{"formula": "W4N3", "sg": "I4/mmm, No. 139", "xc": "PET-OMat-S (machine-learned potential)", "remark": "without LO-TO splitting", "highest optical phonon frequency at Γ [cm^-1]": 600}
{"formula": "hexagonal close-packed Ag", "xc": "revPBE+D3(BJ)", "remark": "without LO-TO splitting", "highest optical phonon frequency at Γ [cm^-1]": 192}
{"formula": "Ge2InNbO6", "sg": "Amm2, No. 38", "xc": "SevenNet-0 (machine-learned potential)", "remark": "without LO-TO splitting", "highest optical phonon frequency at Γ [cm^-1]": 724}
{"formula": "2H-GaCuO2", "case": "+1.6% biaxial strain parallel to (0001)", "observed": "unstrained GaCuO2 (rhombohedral delafossite, R-3m): highest zone-centre phonon = 729 cm⁻¹ (Raman spectroscopy)", "xc": "LDA", "remark": "without LO-TO splitting", "highest optical phonon frequency at Γ [cm^-1]": 782}
{"formula": "MgZnO2", "sg": "C2/m", "xc": "PBE", "remark": "without LO-TO splitting", "highest optical phonon frequency at Γ [cm^-1]": 519}
{"formula": "TiWV2", "sg": "Fm-3m, No. 225", "xc": "PBEsol", "remark": "without LO-TO splitting", "highest optical phonon frequency at Γ [cm^-1]": 263}
{"formula": "YSb5O12", "sg": "R-3m, No. 166", "xc": "MACE-MPA-0 (machine-learned potential)", "remark": "without LO-TO splitting", "highest optical phonon frequency at Γ [cm^-1]": 759}
{"formula": "SnPbSc2O6", "sg": "Pmn2_1, No. 31", "xc": "MACE-MPA-0 (machine-learned potential)", "remark": "without LO-TO splitting", "highest optical phonon frequency at Γ [cm^-1]": 606}